compound & space group & case & functional & result & measured \\
\hline
Sn2S3Te & P3m1 & - & rev-vdW-DF2 & unit-cell edge length a 3.766 Å; unit-cell parameter c 12.30 Å; density 5.068 g/cm^3; average nearest-neighbor distance 2.675 Å; shortest Te nearest-neighbour distance 2.955 Å; maximum first-shell bond length around tellurium 2.955 Å & - \\
In3Ga3N3PAs2 & P1 & - & DFT (r2SCAN) & unit-cell edge length a 6.245 Å; length of lattice vector b 6.427 Å; unit-cell parameter c 6.428 Å; density 5.769 g/cm^3; average nearest-neighbor distance 2.170 Å; shortest N nearest-neighbour distance 1.951 Å & - \\
SiH3F2NOS & P-1 & P = 0.5 GPa & HSE06+D3 & unit-cell edge length a 5.413 Å; length of lattice vector b 6.777 Å; unit-cell parameter c 7.239 Å; density 1.840 g/cm^3; average nearest-neighbor distance 1.471 Å; average distance from the Si site to its 3 nearest neighbors 1.474 Å & - \\
KAg3CdC6N6 & P312 & (0001) in-plane biaxial strain of +1% & DFT (r2SCAN) & unit-cell edge length a 6.831 Å; unit-cell parameter c 8.434 Å; density 3.075 g/cm^3; average nearest-neighbor distance 1.488 Å; shortest N nearest-neighbour distance 1.165 Å; maximum first-shell bond length around nitrogen 1.165 Å & - \\
ordered CuSbSe0.75S0.25Te & Pm & (001) in-plane biaxial strain of -3% & r²SCAN+D3(BJ) & unit-cell edge length a 6.927 Å; length of lattice vector b 4.008 Å; unit-cell parameter c 14.11 Å; density 6.532 g/cm^3; average nearest-neighbor distance 2.648 Å; shortest Te nearest-neighbour distance 2.586 Å & - \\
Hg3Zn3SSe5 & P3m1 & (0001) in-plane biaxial strain of +2.4% & DFT (r2SCAN) & unit-cell edge length a 4.238 Å; unit-cell parameter c 20.29 Å; density 6.445 g/cm^3; average nearest-neighbor distance 2.527 Å; shortest Zn nearest-neighbour distance 2.461 Å; maximum first-shell bond length around zinc 2.549 Å & - \\
BaYCu2Ge2 & P-3m1 & - & DFT (r2SCAN) & unit-cell edge length a 4.349 Å; unit-cell parameter c 8.125 Å; density 6.221 g/cm^3; average nearest-neighbor distance 2.745 Å & - \\
C18H14N2S4 & P2_1/c & (100) in-plane biaxial strain of +1% & r²SCAN+D3(BJ) & unit-cell edge length a 8.403 Å; length of lattice vector b 12.94 Å; unit-cell parameter c 8.008 Å; density 1.517 g/cm^3; average nearest-neighbor distance 1.250 Å; shortest S nearest-neighbour distance 1.720 Å & C18H14N2S4 (P21/c): a = 8.506, b = 13.054, c = 7.966 Å (295 K, X-ray diffraction, on the paper's own axes) \\
CaCu3O4 & Cmmm & ε_[010] = -1%, uniaxial & DFT (r2SCAN) & unit-cell edge length a 5.442 Å; length of lattice vector b 10.72 Å; unit-cell parameter c 3.276 Å; density 5.121 g/cm^3; average nearest-neighbor distance 1.984 Å; shortest O nearest-neighbour distance 1.911 Å & - \\
In4CuO7 & C2/m & - & DFT (r2SCAN) & unit-cell edge length a 11.71 Å; length of lattice vector b 3.686 Å; unit-cell parameter c 9.279 Å; density 6.460 g/cm^3; average nearest-neighbor distance 2.023 Å; lattice parameter β (conventional cell) 125.5 degrees & - \\
ordered Ba1.5Sr0.5CuO3 & C2 & - & DFT (r2SCAN) & unit-cell edge length a 5.557 Å; length of lattice vector b 12.89 Å; unit-cell parameter c 5.550 Å; density 6.065 g/cm^3; average nearest-neighbor distance 2.156 Å; lattice parameter β (conventional cell) 95.73 degrees & - \\
C3S8 & P-1 & at 3 GPa & r²SCAN+D3(BJ) & unit-cell edge length a 4.033 Å; length of lattice vector b 8.897 Å; unit-cell parameter c 11.27 Å; density 2.485 g/cm^3; average nearest-neighbor distance 1.739 Å; shortest S nearest-neighbour distance 1.645 Å & C3S8 (P-1): a = 4.42, b = 9.136, c = 11.762 Å (X-ray diffraction, on the paper's own axes) \\
ScCr2Ge2 & I4/mmm & (001) in-plane biaxial strain of -1.5% & DFT (r2SCAN) & unit-cell edge length a 3.850 Å; unit-cell parameter c 11.12 Å; density 5.930 g/cm^3; average nearest-neighbor distance 2.547 Å; shortest Sc nearest-neighbour distance 2.973 Å; maximum first-shell bond length around scandium 3.381 Å & - \\
ZrS5 & Cmcm & - & r²SCAN+D3(BJ) & unit-cell edge length a 3.504 Å; length of lattice vector b 13.15 Å; unit-cell parameter c 11.57 Å; density 3.135 g/cm^3; average nearest-neighbor distance 2.305 Å & - \\
Cu3Ni3C2 & R32 & - & DFT-PBEsol & unit-cell edge length a 4.639 Å; unit-cell parameter c 12.97 Å; density 8.053 g/cm^3; average nearest-neighbor distance 1.881 Å & - \\
BaLa2ZnS5 & I4/mcm & - & DFT (r2SCAN) & unit-cell edge length a 8.001 Å; unit-cell parameter c 13.67 Å; density 4.863 g/cm^3; average nearest-neighbor distance 2.615 Å & a = 7.982, c = 13.671 Å (diffraction) \\
Ba3SrTa2O9 & P6_3/m & - & hybrid DFT (HSE06) & unit-cell edge length a 6.076 Å; unit-cell parameter c 15.54 Å; density 6.720 g/cm^3; average nearest-neighbor distance 2.138 Å; shortest O nearest-neighbour distance 1.893 Å; maximum first-shell bond length around oxygen 2.135 Å & a = 6.078, c = 15.336 Å (diffraction) \\
TiCrIr6 & P-6m2 & - & DFT (r2SCAN) & unit-cell edge length a 5.434 Å; unit-cell parameter c 4.342 Å; density 18.74 g/cm^3; average nearest-neighbor distance 2.672 Å & - \\
ordered MnAl1.5Ga1.5 & C222 & (001) in-plane biaxial strain of +1.2% & DFT-PBEsol & unit-cell edge length a 5.336 Å; length of lattice vector b 8.007 Å; unit-cell parameter c 5.234 Å; density 5.939 g/cm^3; average nearest-neighbor distance 2.609 Å; shortest Mn nearest-neighbour distance 2.602 Å & - \\
Co3Ni7 & C2/m & - & DFT-PBEsol & unit-cell edge length a 12.49 Å; length of lattice vector b 3.448 Å; unit-cell parameter c 4.912 Å; density 9.393 g/cm^3; average nearest-neighbor distance 2.425 Å; lattice parameter β (conventional cell) 100.8 degrees & - \\
GaAlNBi & Pmn21 & +2.4% biaxial strain in the (010) plane & r²SCAN+D3(BJ) & unit-cell edge length a 3.268 Å; length of lattice vector b 9.272 Å; unit-cell parameter c 5.376 Å; density 6.518 g/cm^3; average nearest-neighbor distance 2.131 Å; shortest N nearest-neighbour distance 1.875 Å & - \\
FeCoC & P2/m & parallel magnetic moments & DFT-PBEsol & unit-cell edge length a 4.299 Å; length of lattice vector b 2.827 Å; unit-cell parameter c 4.396 Å; density 7.882 g/cm^3; average nearest-neighbor distance 1.884 Å & - \\
Mn2Co5Pt & P4mm & (110) in-plane biaxial strain of +3% & DFT-PBEsol & unit-cell edge length a 2.732 Å; unit-cell parameter c 12.88 Å; density 10.38 g/cm^3; average nearest-neighbor distance 2.427 Å; shortest Mn nearest-neighbour distance 2.419 Å; maximum first-shell bond length around manganese 3.096 Å & - \\
Y3ScPt4Ag4 & Cm & ε_[100] = +2.4%, uniaxial & DFT (r2SCAN) & unit-cell edge length a 9.263 Å; length of lattice vector b 11.05 Å; unit-cell parameter c 5.208 Å; density 10.60 g/cm^3; average nearest-neighbor distance 2.799 Å; shortest Y nearest-neighbour distance 2.841 Å & - \\
Al5As2Sb3 & R-3m & +1% uniaxial strain along [0001] & DFT (r2SCAN) & unit-cell edge length a 3.833 Å; unit-cell parameter c 50.45 Å; density 5.043 g/cm^3; average nearest-neighbor distance 2.725 Å; shortest Al nearest-neighbour distance 2.644 Å; maximum first-shell bond length around aluminum 2.908 Å & - \\
Mg2CdI6 & C2/m & P = 2 GPa & HSE06+D3 & unit-cell edge length a 17.78 Å; length of lattice vector b 4.105 Å; unit-cell parameter c 8.167 Å; density 5.266 g/cm^3; average nearest-neighbor distance 2.887 Å; shortest Mg nearest-neighbour distance 2.876 Å & - \\
SrSbVO5 & P-1 & -1% biaxial strain in the (100) plane & hybrid DFT (HSE06) & unit-cell edge length a 5.890 Å; length of lattice vector b 7.019 Å; unit-cell parameter c 7.243 Å; density 4.419 g/cm^3; average nearest-neighbor distance 1.874 Å; shortest V nearest-neighbour distance 1.656 Å & - \\
HgSiSe & P3m1 & - & DFT-PBEsol & unit-cell edge length a 3.681 Å; unit-cell parameter c 5.507 Å; density 7.907 g/cm^3; average nearest-neighbor distance 2.632 Å; shortest Se nearest-neighbour distance 2.545 Å; maximum first-shell bond length around selenium 2.545 Å & - \\
Sr2Sb2O2Se3 & C2/m & - & hybrid DFT (HSE06) & unit-cell edge length a 13.44 Å; length of lattice vector b 4.022 Å; unit-cell parameter c 9.611 Å; density 5.296 g/cm^3; average nearest-neighbor distance 2.371 Å; lattice parameter β (conventional cell) 123.9 degrees & - \\
C16H11N3 & P-1 & P = 3 GPa & HSE06+D3 & unit-cell edge length a 8.105 Å; length of lattice vector b 8.206 Å; unit-cell parameter c 8.527 Å; density 1.625 g/cm^3; average nearest-neighbor distance 1.156 Å; shortest H nearest-neighbour distance 1.075 Å & - \\
Ta3Nb7 & C2/m & -0.5% biaxial strain in the (010) plane & DFT (r2SCAN) & unit-cell edge length a 13.56 Å; length of lattice vector b 4.696 Å; unit-cell parameter c 5.693 Å; density 11.04 g/cm^3; average nearest-neighbor distance 2.838 Å; shortest Ta nearest-neighbour distance 2.842 Å & - \\
CaCuZn2Se4 & I-42m & +2.4% uniaxial strain along [110] & DFT (r2SCAN) & unit-cell edge length a 5.812 Å; unit-cell parameter c 11.86 Å; density 4.566 g/cm^3; average nearest-neighbor distance 2.474 Å; shortest Cu nearest-neighbour distance 2.407 Å; maximum first-shell bond length around copper 2.420 Å & - \\